{"formula": "D022 Pd3Ta", "case": "uniaxial strain ∥ [100]: +2.4%", "measured": "unstrained Pd3Ta (I4/mmm): volume = 15.01 Å³/atom (diffraction)", "xc": "DFT-HSE06", "atomic volume [Å³/atom]": 15.2}
{"formula": "SnNiRhHf", "sg": "F-43m", "xc": "DFT-HSE06", "atomic volume [Å³/atom]": 16.0}
{"formula": "Ti3WSi3Ge", "sg": "Pm", "xc": "DFT-HSE06", "average DOS within approximately ±0.2 eV of the Fermi level [states/eV per atom]": 0.347}
{"formula": "AlGa2InN2As2", "sg": "Pm", "case": "external pressure of 4 GPa", "xc": "DFT-HSE06", "average DOS within approximately ±0.2 eV of the Fermi level [states/eV per atom]": 0.085}
{"formula": "Ca3SbBrCl2", "sg": "P4/mmm", "xc": "DD-r2SCANH", "computed bandgap energy [eV]": 3.39}
{"formula": "Y2O2S", "sg": "P63/mmc", "xc": "DFT-PBEsol", "computed min. direct gap [eV]": 2.975}
{"formula": "Al2NP", "sg": "R3m", "case": "at 5 GPa", "xc": "DFT-r2SCAN", "remark": "without LO-TO splitting", "highest-frequency Γ mode without LO–TO splitting [1/cm]": 687}
{"formula": "Al2CuNiPt2Ti2", "sg": "P-4m2", "case": "uniaxial strain ∥ [001]: -3%", "xc": "SG4", "average DOS within approximately ±0.2 eV of the Fermi level [states/eV per atom]": 0.634, "E(ε) − E(0) [meV atom⁻¹]": 1.484, "σ (uniaxial, tension positive) [GPa]": -1.154}
{"formula": "Zn2IrY3", "sg": "P4/mmm", "xc": "DFT-r2SCAN", "out-of-plane (c-axis) ρλ product [10⁻¹⁶ Ω m²]": 22.92}
{"formula": "In2Pd", "sg": "R-3m", "case": "constrained to the AgIn2 lattice", "xc": "DFT-r2SCAN", "minimum optical phonon frequency ω_min at the Γ point (imaginary modes negative) [1/cm]": 45.11}
{"formula": "cubic Ca2Si", "case": "uniaxial strain ∥ [001]: +3%", "measured": "unstrained Ca2Si (PbCl2 type, Pnma): density = 2.17 g/cm³", "xc": "DFT-r2SCAN", "crystallographic density Dx [g cm⁻³]": 1.910, "⟨dNN⟩ [Å]": 3.127, "d_min(Ca–first shell) [Å]": 3.127, "d_max from Ca to its first coordination shell [Å]": 3.127, "⟨ε⊥⟩ [%]": -0.390}
{"formula": "InCu2", "sg": "Cmcm", "xc": "r2SCAN+SOC", "atomic volume [Å³/atom]": 15.0}
{"formula": "BiInNb6", "sg": "Pm-3", "xc": "DFT-r2SCAN", "atomic volume [Å³/atom]": 19.0}
{"formula": "Ga5Co2La", "sg": "Immm", "xc": "SG4", "atomic volume [Å³/atom]": 16.4}
{"formula": "GePb5C2", "sg": "Pmm2", "xc": "DFT-PBEsol", "remark": "doubtful", "average DOS within approximately ±0.2 eV of the Fermi level [states/eV per atom]": 0.330}
{"formula": "Zn2CdBe2S5", "sg": "R3m", "case": "constrained to the Be2CdZn2Se5 lattice", "xc": "DFT-r2SCAN", "minimum optical phonon frequency ω_min at the Γ point (imaginary modes negative) [1/cm]": 44.05, "relative permittivity εr (electronic contribution, averaged over directions)": 5.244, "long-wavelength index of refraction (isotropic average)": 2.290, "signed birefringence (nε − nω)": 0.054}
{"formula": "3R-MoTe2", "sg": "R3m", "case": "-1.5% biaxial strain in the (0001) plane", "measured": "unstrained MoTe2 (P63/mmc): smallest direct gap = 1.06 eV (spectroscopic ellipsometry)", "xc": "GW (G0W0 from r2SCAN)", "computed min. direct gap [eV]": 1.574}
{"formula": "Cd3SSe2", "sg": "Cm", "xc": "Stillinger-Weber (force field)", "highest phonon frequency at q = 0 for the cell used in the calculation [1/cm]": 360.2}
{"formula": "HfCuO3", "sg": "R3c", "xc": "r2SCAN+rVV10", "computed bandgap energy [eV]": 0.00}
{"formula": "Al2PAs", "sg": "P-4m2", "case": "at 2 GPa", "xc": "DFT-r2SCAN", "dilatation ΔV/V [%]": -2.256}
{"formula": "TlAsS2", "sg": "R3m", "measured": "TlAsS2 (lorandite, P21/c): band gap = 2.25 eV (single crystal, polarized optical spectroscopy)", "xc": "r2SCAN+SOC", "computed min. direct gap [eV]": 1.139}
{"formula": "PtTi3Se8", "sg": "P-3m1", "xc": "r2SCAN+D3(BJ)", "enthalpy of formation [eV atom⁻¹]": -1.08}
{"formula": "SnRhSr", "sg": "P4/nmm", "xc": "SevenNet-l3i5 (machine-learned potential)", "atomic volume [Å³/atom]": 27.3}
{"formula": "CuBiO4", "sg": "Cmmm", "case": "ε_biax = +1% in the (001) plane, all other strains zero", "xc": "HISS", "remark": "doubtful: it relaxed to a cell whose proportions differ from the given one's by over 8%; without LO-TO splitting", "highest-frequency Γ mode without LO–TO splitting [1/cm]": 749}